monoclinic NaO (C2/m) was studied in GW (G₀W₀@r2SCAN), where its calculated energy gap equals 5.36 eV. tetragonal Zn2GeSiN4 (I-42m) (-3% uniaxial strain along [001]) was studied in PBEsol (remark: without LO-TO splitting), where its top zone-centre optical mode equals 779 cm-1. Within GAM, cubic V3RuN (Pm-3m) is found to have a DOS within ~0.2 eV of E_F of 0.906 states/eV per atom. CaPtSi2 (P63/mmc) (on the lattice of CaNiSi2) was studied in HSE06, where its DOS within ~0.2 eV of E_F equals 0.318 states/eV per atom. hexagonal TiSn (P63/mmc) was studied in HISS, where its V/N equals 21.9 Å^3/atom. ScZnAlO4 (R3m) was studied in HSE06+BSE, where its E_B of the lowest-lying direct exciton equals 0.618 eV, its lowest bright exciton energy equals 4.482 eV and its n at 589 nm including e–h interaction equals 1.943. trigonal CsScGeBr6 (P312) (+1.5% shear strain between [11-20] and [0001]) was studied in HISS+SOC, where its calculated energy gap equals 4.29 eV. rhombohedral Al3B2As5 (R3m) was studied in r2SCAN, where its frequency of the lowest Γ-point optical mode (negative values denote imaginary frequencies) equals 56.43 cm-1, its mean κ_lat (T = 300 K) equals 37.73 W m⁻¹ K⁻¹, its phonon thermal conductivity perpendicular to the c-axis at 300 K equals 43.77 W m⁻¹ K⁻¹ and its average lattice thermal conductivity of the isotopically pure crystal at 300 K equals 38.02 W m⁻¹ K⁻¹. Zn2GaAl3O8 (R-3m) (+1.2% biaxial strain in the (0001) plane) was studied in r2SCAN (remark: without LO-TO splitting), where its top zone-centre optical mode equals 745 cm-1. tetragonal LaCuAl2Ga (I4mm) was studied in r2SCAN, where its lattice parameter a equals 4.240 Å, its c-axis length equals 10.73 Å, its calculated density equals 5.616 g cm⁻³, its mean NN distance equals 2.597 Å, its shortest Al nearest-neighbour distance equals 2.464 Å and its longest Al–neighbour distance in the first coordination sphere equals 2.998 Å. orthorhombic In6P5As (Pmm2) was studied in DD-RSH-CAM, where its calculated minimum direct band gap equals 1.102 eV. orthorhombic TiW2MoS2Se6 (Pmm2) was studied in GFN1-xTB (tight binding) (remark: doubtful: it relaxed to a cell whose proportions differ from the given one's by over 8%), where its DOS within ~0.4 eV of E_F equals 0.419 states/eV per atom and its max. Γ phonon freq. (computed cell) equals 356.3 cm-1. Cu2Ga2STe3 (C2) was studied in r2SCAN, where its V/N equals 24.9 Å^3/atom. CsH2N (Cm) (+2% biaxial strain in the (100) plane) was studied in HSE06 (remark: without LO-TO splitting), where its top zone-centre optical mode equals 3477 cm-1. Within r2SCAN+D3(BJ), D022 VPt3 (I4/mmm) (-0.75% uniaxial strain along [110]) is found to have a magnetic moment of 0.25 μB/atom. In experiments on unstrained VPt3 (I4/mmm), the saturation moment per atom is 0.025 μB (4.2 K, high-field magnetization to 150 kOe). Within HSE06, MgZn3S3Te (Pmn21) (remark: without LO-TO splitting) is found to have a top zone-centre optical mode of 345 cm-1. Within PET-OMat-S (machine-learned potential), monoclinic Cu2MnGeSe3Te (Cm) is found to have a V/N of 24.1 Å^3/atom. Within PET-MAD-S 1.6 (machine-learned potential), In3Ga2P2Bi3 (C2) is found to have a V/N of 30.2 Å^3/atom. Within rVV10, hexagonal TiCoGe (P-62m) (+3.6% biaxial strain in the (0001) plane) is found to have a magnetic moment of 0.22 μB/atom. Within LDA, monoclinic SnBrI3 (P21) is found to have an enthalpy of formation of -0.75 eV/atom. Zn3Cd2In2S8 (F222) (-3.6% biaxial strain in the (001) plane, other dimensions held) was studied in PET-OMat-S+D3(BJ) (machine-learned potential) (remark: without LO-TO splitting), where its top zone-centre optical mode equals 355 cm-1. HfZrSe2Te2 (Pm) was studied in rVV10, where its frequency of the lowest Γ-point optical mode (negative values denote imaginary frequencies) equals 54.28 cm-1. trigonal W2HfSi2C5 (P3m1) (on the lattice of W2TiSi2C5) was studied in SCAN+rVV10, where its DOS within ~0.2 eV of E_F equals 0.472 states/eV per atom. c-BP was studied in vdW-DF3-opt2, where its V/N equals 11.7 Å^3/atom. When it is measured, the volume is 11.68 Å³/atom (diffraction).